DFT results

VCl3 [#12] / HSE06+D3(BJ) / calculated VBM–CBM gap 2.53 eV [observed: VCl3 (R-3): band gap 2.08 eV (film, 1 layer, 4.3 K, scanning tunnelling spectroscopy)]